Computed values

Task: estimate the HSE result for Hg7SnAs4I6 (P213).
Answer: calculated least direct gap 1.90 eV

Q: What does r2SCAN+rVV10 give for NbHgS2 (P6_3/mmc)?
A: The calculated band gap is 0.0 eV.

Q: What does r²SCAN give for Zr2Zn2Bi2Ba3Na2O7 (I4/mmm)?
A: The energy of formation is -2.4 eV/atom.

Q: What does HSE06+D3 give for Mg4As2Te (R-3m)?
A: The calculated least direct gap is 2.33 eV, the calculated band gap with spin-orbit coupling is 1.30 eV, the density is 4.17 g/cm³ and the energy above competing phases is 5 meV/atom.

Q: What does r²SCAN give for ReMn31N32 (Pm-3m)?
A: The density is 6.56 g/cm³, the energy above competing phases is 22 meV/atom, the cohesive energy is 4.63 eV/atom and the states at Fermi level is 0.30 per eV per atom.

Task: estimate the r²SCAN result for Ta3NbC (C2/m).
Answer: density 13.78 g/cm³, energy above competing phases 90 meV/atom, cohesive energy 7.87 eV/atom and states at Fermi level 0.60 per eV per atom

Measurements on Gd2O3 (Ia-3) find a volume of 15.80 Å³/atom (293 K, diffraction).
Q: What does r²SCAN give for A-Gd2O3?
A: The volume is 14 Å³/atom.

Task: estimate the r2SCAN+rVV10 result for a (110)-oriented surface of Pb5TlCs6Br18 (P-1) (remark: perhaps lowered by a distortion).
Answer: surface energy 0.2 J/m2

Task: estimate the r2SCAN+rVV10 result for Zn4Be3H4Te5 (P1).
Answer: calculated band gap 2.3 eV

Task: estimate the r²SCAN result for Sc4ZrC3SbHF (P63mc).
Answer: density 4.81 g/cm³, cohesive energy 5.85 eV/atom and states at Fermi level 0.168 per eV per atom

Q: What does r²SCAN give for a (215)-oriented surface of Al2La3O7 (I4/mmm)?
A: The surface energy is 1.3 J/m2.

Task: estimate the r²SCAN result for Ir2HfMg (Fm-3m).
Answer: calculated band gap 0.0 eV

Q: What does r²SCAN give for AlMgF5 (C2/c)?
A: The energy of formation is -3.8 eV/atom.

Task: estimate the r²SCAN result for RuZrRhScTe2 (R3m).
Answer: net moment 0.0 μB/atom

Task: estimate the GGA-PBEsol result for Sr8Cu4NO32As7 (Pm).
Answer: shear modulus 19 GPa and Young's modulus 53 GPa

Q: What does r²SCAN give for Heusler AlMnIr2?
A: The largest atomic moment is 3.77 μB, the magnetisation is 0.00 T, the size of the spin polarisation at Fermi level is 0.00 % and the lead of parallel spins over the best other order is -30.8 meV per magnetic atom.

Task: estimate the HSEsol result for Mg11GaSe8S4 (P1).
Answer: calculated band gap with spin-orbit coupling 1.72 eV, density 3.08 g/cm³ and energy above competing phases 89 meV/atom

Q: What does r²SCAN give for ReWTi2C4 (P-6m2) (no spin)?
A: The density is 10.65 g/cm³, the cohesive energy is 7.36 eV/atom and the states at Fermi level is 0.32 per eV per atom.

Q: What does r²SCAN give for PaGdO4 (R-3m)?
A: The calculated band gap is 3.5 eV.

Q: What does HSE give for La2AlRhO6 (P21/c)?
A: The bulk modulus in HSE06 is 192 GPa, the shear modulus in HSE06 is 86 GPa and the Young's modulus in HSE06 is 224 GPa.

Task: estimate the r2SCANh result for Cd8PbAg16Ge7S32 (P1).
Answer: volume 23 Å³/atom

Q: What does BEEF-vdW give for GaIr4Nb3 (I4/mmm)?
A: The net moment is 0.0 μB/atom.

Q: What does r²SCAN give for SrK6Si4O12 (C2/m)?
A: The energy of formation is -2.7 eV/atom.

Task: estimate the r2SCAN+rVV10 result for AgAl(NH3)F4 (P21).
Answer: net moment 0.0 μB/atom